Simulation summary

Calculations on Al2 As1 Ga2 P3 (P3m1) with PBEsol yield a lowest optical phonon frequency at Γ (imaginary shown as negative) of 54.61 1/cm.
Calculations on PbZnSSe (P3m1) with PBEsol yield a mean atomic volume of 25 Å³ per atom.
Calculations on Cs3 Rb5 Te4 (Pm) with r2SCAN yield a mean atomic volume of 50 Å³ per atom.
Calculations on Al3PAs2 (I-4m2) (-1% biaxial strain in the (001) plane) with PBEsol on HSE06 bands with spin–orbit coupling yield an electron mobility averaged over all directions at room temperature of 574.8 cm² V⁻¹ s⁻¹, an average electron mobility in the strained plane at room temperature of 508.3 cm² V⁻¹ s⁻¹, a 300 K electron mobility, perpendicular to the plane of strain of 707.9 cm² V⁻¹ s⁻¹, a Tr(μ$_h$)/3 at room temperature of 265.9 cm² V⁻¹ s⁻¹, an average hole drift mobility in the plane of strain at room temperature of 296.7 cm² V⁻¹ s⁻¹ and a μ$_h$,⊥ (⊥ to strained plane, T = 300 K) of 204.3 cm² V⁻¹ s⁻¹.
When O2 Sn1 (P42/mnm) is measured, the volume is 11.91 Å³/atom (diffraction). Calculations on O2 Sn1 (Pnma) with r2SCAN yield a mean atomic volume of 13 Å³ per atom.
With r2SCAN+SOC, we obtain for Al1 As3 In3 Sb1 (Pm) a mean atomic volume of 28 Å³ per atom.
With optB88-vdW, we obtain for Cd1 Hg1 Se1 Te1 (P$\bar{6}$m2) a mean atomic volume of 35 Å³ per atom.
Calculations on Ca1 La1 Ru2 Sn2 (P4mm) ((001)-plane biaxial strain: +3%) with HSE12s (remark: without LO-TO splitting) yield a highest phonon wavenumber at q = 0 (without LO–TO splitting) of 200 1/cm.
With r2SCAN, we obtain for Ag2 Au1 Mg3 Pd6 (C2/m) ((001)-plane biaxial strain: +0.8%) a maximum first-shell Ag–neighbour separation r$_{max}$ of 2.949 Å and an out-of-plane strain normal to (001) of -0.597 %.
With PBEsol, we obtain for Ba1 Ir1 O6 Pd1 (P312) ((0001)-plane biaxial strain: -0.8%) (remark: doubtful: two programs disagree under PBEsol) a DOS near E$_F$ (about ±0.2 eV) of 0.445 states/eV per atom.
Calculations on C1 Mg1 N2 (R$\bar{3}$m) ((11$\bar{2}$0)-plane biaxial strain: +0.5%) with HSE06 yield a calculated minimum vertical band gap of 5.895 eV, a strain-induced change in total energy of 0.408 meV/atom and a ⟨σ$_∥$⟩ (tension positive) of 1.463 GPa.
With HSE06, we obtain for Ce1 Pd2 Sb2 Zr1 (C2/m) (+3% uniaxial deformation along [11$\bar{2}$0], cell otherwise fixed) a magnetic moment of 0.0 μ_B/atom.
With LDA, we obtain for Al4 As3 In2 N3 (P3m1) a DOS near E$_F$ (about ±0.4 eV) of 0.103 states/eV per atom.
Calculations on Cd1 In2 O6 Zn2 (R3m) ((11$\bar{2}$0)-plane biaxial strain: -3%) with r2SCAN yield a calculated minimum vertical band gap of 0.930 eV.
Experimentally, unstrained WS2 (2H, P63/mmc) has a = 3.153, c = 12.323 Å (X-ray diffraction). Experimentally, unstrained WS2 (hexagonal, P63/mmc) has a density of 7.5 g/cm³ (298 K). With r2SCAN+D3(BJ), we obtain for tungstenite (WS$_2$) (P6$_3$/mmc) (under uniaxial strain of +0.75% in the [11$\bar{2}$0] direction) a unit-cell edge length c of 12.38 Å, a density ρ of 7.604 g/cm3, a mean NN distance of 2.403 Å, a min. S–1NN distance of 2.403 Å, a maximum first-shell S–neighbour separation r$_{max}$ of 2.409 Å and an average strain perpendicular to the loading direction of -0.137 %.
With PET-MAD-S 1.6 (machine-learned potential), we obtain for beta-MoGe$_2$ (under uniaxial strain of -1.2% in the [100] direction) (remark: without LO-TO splitting) a highest phonon wavenumber at q = 0 (without LO–TO splitting) of 251 1/cm.
Calculations on O6 Se1 Sn1 Zn1 (P312) with SevenNet-l3i5 (machine-learned potential) yield a lowest optical phonon frequency at Γ (imaginary shown as negative) of 83.54 1/cm.
Calculations on β-Be$_3$N$_2$ ((0001)-plane biaxial strain: -1.2%) with HSE06+BSE yield a n$_{BSE}$(589 nm) of 2.208.
Calculations on Ca5 S1 Te4 (I$\bar{4}$m2) with r2SCAN yield a calculated band gap E$_g$ of 3.2 eV.
With HSE06, we obtain for Ba1 Mn1 Sn1 (P4/nmm) a mean atomic volume of 32 Å³ per atom.
With PBEsol, we obtain for Ag1 Cu2 Pd6 Zn3 (P$\bar{1}$) an isotropic aggregate V$_P$ of 4.685 km s⁻¹, a v$_t$ (polycrystal) of 2.159 km s⁻¹ and a θ$_D$^el of 300.8 K.
With PBEsol, we obtain for Ba1 F1 Mg1 P1 (P4/nmm) a lowest optical phonon frequency at Γ (imaginary shown as negative) of 78.98 1/cm, an ε$_∞$ (isotropic average) of 5.766, a direction-averaged n(0) of 2.401 and a birefringence (n$_e$ − n$_o$) of -0.342.
Calculations on AgAu5S2F4 (C2/m) with PBEsol yield a heat of formation of -0.4 eV per atom.
Calculations on Ca4 S5 Sr2 Te1 (C2) with r2SCAN yield an average distance between S and its 6 nearest neighbours of 2.945 Å.
Calculations on F6 Pb1 Sr1 (R$\bar{3}$) (lattice fixed to that of BaPbF$_6$) with PBEsol (remark: without LO-TO splitting) yield a highest phonon wavenumber at q = 0 (without LO–TO splitting) of 491 1/cm.
Calculations on Al1 Ga1 S1 Te1 (P3m1) with HSE06+D3(BJ) yield a calculated minimum vertical band gap of 1.629 eV.
Calculations on EuOH (R-3m) (-1.5% biaxial strain in the (0001) plane) with HSE06 yield a calculated band gap E$_g$ of 2.5 eV.
With PET-OMat-S (machine-learned potential), we obtain for Al3 Pt1 Zr2 (Cmmm) a lowest optical phonon frequency at Γ (imaginary shown as negative) of 92.44 1/cm.
Calculations on B2 PdLi with LDA yield a DOS near E$_F$ (about ±0.2 eV) of 0.351 states/eV per atom, a mean magnitude of the group velocity on the Fermi surface of 7.542 10⁵ m/s, a direction-averaged Drude plasma frequency of 7.401 eV and a direction-averaged ρλ of 8.397 10⁻¹⁶ Ω m².
In experiments on Zn0.40Cd0.60Te (alloy, F-43m), the band gap is 1.84 eV (film, 4.5 K, exciton photoluminescence plus binding energy). With PBEsol, we obtain for Cd3Zn2Te5 (I-4m2) a calculated minimum vertical band gap of 0.782 eV.
With r2SCAN, we obtain for In3 Ni3 Rh3 Sc1 Y2 (Imm2) ((010)-plane biaxial strain: +1%) a mean atomic volume of 17 Å³ per atom.
With TM, we obtain for In2 La5 N2 Sc1 (I4/mmm) (remark: doubtful: the cell and its end members may not have kept one structure) an excess enthalpy over a mechanical mixture of Pm$\bar{3}$m Sc$_3$InN and Pm$\bar{3}$m La$_3$InN of 37.83 meV/atom.